Calculated properties

trigonal SiC (P3m1, trigonal) by DFT-PBE -> volume 11 Å³/atom; vs experiment: SiC (R3m): volume 10.33 Å³/atom (diffraction)
Ca2Sn2Se3Te3 (Cm) by DFT-PBEsol -> volume 29 Å³/atom
Pb4C3Ge (P-4m2), at 4 GPa by DFT-PBEsol -> volume 20 Å³/atom
orthorhombic HfV2O6 (C222, orthorhombic), -3% (100) biaxial strain by SevenNet-l3i5 (machine-learned potential) -> volume 21 Å³/atom